Computed values

Si [Ia-3] was studied in GGA-PBEsol, where its density equals 2.583 g/cm³, its mean distance to the nearest neighbour equals 2.343 Å, its lattice constant a equals 6.611 Å and its mean distance from the Si site to its 4 nearest neighbours equals 2.367 Å. Experimentally, it has a density of 2.559 g/cm³ (Si-III (gamma), cubic, metastable, after pressure release) and a = 6.64 Å (dense form, cubic). monoclinic Ga₅AlP₆ [Pm, monoclinic] was studied in GGA-PBE, where its density equals 3.726 g/cm³, its mean distance to the nearest neighbour equals 2.382 Å, its lattice constant a equals 6.740 Å, its lattice constant b equals 3.894 Å, its lattice constant c equals 9.534 Å and its β of the conventional cell equals 90.02 °. Within DFT-LDA, monoclinic Zn₂GeSiN₄ [P2₁, monoclinic] is found to have a density of 5.664 g/cm³, a mean distance to the nearest neighbour of 1.830 Å, a lattice constant a of 5.307 Å, a lattice constant b of 5.065 Å, a lattice constant c of 6.271 Å and a β of the conventional cell of 90.26 °. monoclinic SiSnGe₂O₈ [P2/m, monoclinic] was studied in GGA-PBEsol, where its density equals 6.000 g/cm³, its mean distance to the nearest neighbour equals 1.867 Å, its lattice constant a equals 4.424 Å, its lattice constant b equals 2.924 Å, its lattice constant c equals 8.989 Å and its β of the conventional cell equals 90.21 °. cubic NaLaHfPbO₆ [F4̄3m, cubic] was studied in r²SCAN, where its density equals 7.570 g/cm³, its mean distance to the nearest neighbour equals 2.214 Å, its lattice constant a equals 8.266 Å and its mean distance from the Pb site to its 6 nearest neighbours equals 2.106 Å. Within GGA-PBEsol, monoclinic LiGaAs₂O₇ [C2, monoclinic] is found to have a density of 4.473 g/cm³, a mean distance to the nearest neighbour of 1.749 Å, a lattice constant a of 6.634 Å, a lattice constant b of 8.240 Å, a lattice constant c of 4.736 Å and a β of the conventional cell of 103.9 °. Experiment gives it a = 6.638, b = 8.181, c = 4.696 Å (single crystal, 293 K, single-crystal X-ray diffraction, on the paper's own axes). Experiment gives LiGaAs2O7 (monoclinic) a density of 4.543 g/cm³ (X-ray density from lattice parameters). trigonal LuF₃ [P3̄m1, trigonal] (under 8 GPa) was studied in GGA-PBEsol, where its density equals 7.836 g/cm³ and its change in volume equals -6.876 %. In the lab, LuF3 (Pnma) at ambient pressure shows a density of 8.33 g/cm³ (given as specific gravity). Within PBE+D3(BJ), VSe2 [P-3m1] is found to have a density of 6.136 g/cm³, a mean distance to the nearest neighbour of 2.474 Å, a lattice constant a of 3.303 Å, a lattice constant c of 5.982 Å and a mean distance from the Se site to its 3 nearest neighbours of 2.474 Å. In the lab, VSe2 (P-3m1) shows a = 3.359, c = 6.108 Å (octahedral coordination). rhombohedral CrW₃N₄ [R3̄m, rhombohedral] was studied in GGA-PBE, where its density equals 13.73 g/cm³, its mean distance to the nearest neighbour equals 2.145 Å, its lattice constant a equals 2.856 Å, its lattice constant c equals 33.88 Å and its mean distance from the W site to its 6 nearest neighbours equals 2.209 Å. tetragonal HfSiS [P4/nmm, tetragonal] was studied in PBE+D3(BJ), where its density equals 8.169 g/cm³, its mean distance to the nearest neighbour equals 2.574 Å, its lattice constant a equals 3.497 Å, its lattice constant c equals 7.932 Å and its mean distance from the S site to its 4 nearest neighbours equals 2.625 Å. Experiment gives it a = 3.52, c = 8 Å (tetragonal PbFCl type). Within r²SCAN, monoclinic AgAlTe₂O₈ [P2/c, monoclinic] is found to have a density of 6.169 g/cm³, a mean distance to the nearest neighbour of 1.909 Å, a lattice constant a of 10.08 Å, a lattice constant b of 5.536 Å, a lattice constant c of 5.008 Å and a β of the conventional cell of 93.25 °. cubic Fe₃Al [Pm3̄m, cubic] (under 12 GPa) was studied in GGA-PBEsol, where its density equals 7.321 g/cm³, its mean distance to the nearest neighbour equals 2.499 Å and its shortest distance from Fe to another atom equals 2.499 Å. In the lab, Fe3Al (Fm-3m) at ambient pressure shows a density of 6.72 g/cm³. Within GGA-PBEsol, trigonal Pb₃ZnS₂Se₂ [P3m1, trigonal] is found to have a density of 6.198 g/cm³, a mean distance to the nearest neighbour of 2.640 Å, a lattice constant a of 3.970 Å, a lattice constant c of 17.84 Å and a mean distance from the Pb site to its 4 nearest neighbours of 2.917 Å. Within r²SCAN, kesterite Cu₂ZnSnS₄ is found to have a density of 4.604 g/cm³, a mean distance to the nearest neighbour of 2.322 Å, a lattice constant a of 5.412 Å, a lattice constant c of 10.82 Å and a shortest distance from Sn to another atom of 2.437 Å. In the lab, it shows a density of 4.547 g/cm³ (kesterite, powder, X-ray density, X-ray diffraction) and a = 5.428 Å (kesterite). trigonal Sc₂TeSe [P3m1, trigonal] was studied in rev-vdW-DF2, where its density equals 5.002 g/cm³, its mean distance to the nearest neighbour equals 2.779 Å, its lattice constant a equals 3.904 Å, its lattice constant c equals 22.37 Å and its mean distance from the Sc site to its first shell of neighbours equals 2.861 Å. Ruddlesden-Popper Sr₂TiO₄ [I4/mmm, tetragonal] was studied in GGA-PBE, where its density equals 4.883 g/cm³, its mean distance to the nearest neighbour equals 2.126 Å, its lattice constant a equals 3.924 Å, its lattice constant c equals 12.68 Å and its mean distance from the Ti site to its 6 nearest neighbours equals 1.976 Å. As measured, it has a density of 4.7 g/cm³ and a = 3.89, c = 12.609 Å (tetragonal Ruddlesden-Popper n=1, ceramic, powder XRD). Within rev-vdW-DF2, monoclinic HfCl₃ [C2/m, monoclinic] is found to have a density of 4.995 g/cm³, a mean distance to the nearest neighbour of 2.480 Å, a lattice constant a of 5.890 Å, a lattice constant b of 10.62 Å, a lattice constant c of 6.056 Å and a β of the conventional cell of 90.92 °. Within GGA-PBEsol, InAlO3 [Pm-3m] is found to have a density of 6.340 g/cm³, a mean distance to the nearest neighbour of 1.991 Å, a lattice constant a of 3.677 Å and a mean distance from the In site to its 12 nearest neighbours of 2.600 Å. Within GGA-PBEsol, trigonal Ge₃C [P3m1, trigonal] is found to have a density of 5.587 g/cm³, a mean distance to the nearest neighbour of 2.127 Å, a lattice constant a of 3.587 Å, a lattice constant c of 6.133 Å and a mean distance from the Ge site to its first shell of neighbours of 2.243 Å. rhombohedral Sn₅S₃Se₂ [R3̄m, rhombohedral] was studied in GGA-PBEsol, where its density equals 5.699 g/cm³, its mean distance to the nearest neighbour equals 2.904 Å, its lattice constant a equals 4.121 Å, its lattice constant c equals 50.38 Å and its mean distance from the Sn site to its 6 nearest neighbours equals 2.913 Å. Within GGA-PBEsol, MnCoPd2 [Pmmm] is found to have a density of 10.26 g/cm³, a mean distance to the nearest neighbour of 2.628 Å, a lattice constant a of 2.699 Å, a lattice constant b of 3.636 Å, a lattice constant c of 5.392 Å and a mean distance from the Pd site to its 12 nearest neighbours of 2.656 Å. TiNbO4 [I-4m2] was studied in GGA-PBE, where its density equals 4.511 g/cm³, its mean distance to the nearest neighbour equals 2.006 Å, its lattice constant a equals 3.925 Å, its lattice constant c equals 9.788 Å and its shortest distance from Nb to another atom equals 2.005 Å. Within GGA-PBE, trigonal GaAlP₂ [P3m1, trigonal] is found to have a density of 3.156 g/cm³, a mean distance to the nearest neighbour of 2.382 Å, a lattice constant a of 3.884 Å, a lattice constant c of 12.78 Å and a mean distance from the P site to its 4 nearest neighbours of 2.384 Å. orthorhombic Cs₂CoS₂ [Ibam, orthorhombic] was studied in GGA-PBEsol, where its density equals 4.349 g/cm³, its mean distance to the nearest neighbour equals 2.696 Å, its lattice constant a equals 7.249 Å, its lattice constant b equals 13.66 Å, its lattice constant c equals 5.999 Å and its mean distance from the Co site to its 4 nearest neighbours equals 2.270 Å. Within r²SCAN, tetragonal Ga₃AsSb₂ [I4̄m2, tetragonal] is found to have a density of 5.452 g/cm³, a mean distance to the nearest neighbour of 2.573 Å, a lattice constant a of 4.237 Å, a lattice constant c of 17.90 Å and a mean distance from the Ga site to its 4 nearest neighbours of 2.592 Å. HgS [I4/mmm] was studied in rev-vdW-DF2, where its density equals 9.118 g/cm³, its mean distance to the nearest neighbour equals 2.762 Å, its lattice constant a equals 3.906 Å, its lattice constant c equals 5.555 Å and its shortest distance from Hg to another atom equals 2.762 Å. Experiment gives HgS (red, P3121) a density of 8.09 g/cm³ (298 K). awaruite (FeNi₃) was studied in GGA-PBE, where its density equals 8.662 g/cm³, its mean distance to the nearest neighbour equals 2.505 Å, its lattice constant a equals 3.543 Å and its mean distance from the Ni site to its 12 nearest neighbours equals 2.505 Å. Experimentally, FeNi3 (Pm-3m) has a = 3.55 Å (cP4). Within r²SCAN, scheelite-type PbWO4 [I41/a] is found to have a density of 8.341 g/cm³, a mean distance to the nearest neighbour of 1.933 Å, a lattice constant a of 5.490 Å, a lattice constant c of 12.02 Å and a mean distance from the Pb site to its 8 nearest neighbours of 2.628 Å. In the lab, it shows a density of 8.46 g/cm³ (given as specific gravity) and a = 5.45, c = 12.03 Å (H0_4). hexagonal MgMn₆Sn₆ [P6/mmm, hexagonal] (AFM, alternating (101̄1) planes) was studied in GGA-PBEsol, where its density equals 7.939 g/cm³ and its mean distance to the nearest neighbour equals 2.723 Å. Within r²SCAN, tetragonal Ba₃HfPb₂O₉ [P4/mmm, tetragonal] is found to have a density of 8.295 g/cm³, a mean distance to the nearest neighbour of 2.282 Å, a lattice constant a of 4.248 Å, a lattice constant c of 12.74 Å and a mean distance from the Pb site to its 4 nearest neighbours of 2.124 Å. Within GGA-PBE, orthorhombic K₂Ta₂P₃Cl₃ [Amm2, orthorhombic] is found to have a density of 4.560 g/cm³, a mean distance to the nearest neighbour of 2.652 Å, a lattice constant a of 8.785 Å, a lattice constant b of 3.325 Å, a lattice constant c of 15.94 Å and a mean distance from the K site to its 4 nearest neighbours of 3.168 Å. hexagonal InN [P6̄m2, hexagonal] (optimized from the WC prototype) was studied in PBE+D3(BJ), where its density equals 8.084 g/cm³, its mean distance to the nearest neighbour equals 2.371 Å, its lattice constant a equals 3.230 Å, its lattice constant c equals 2.929 Å and its shortest distance from In to another atom equals 2.371 Å. Experimentally, InN (wurtzite, P63mc) has a density of 6810 kg/m³, or 6.81 g/cm³ (300 K).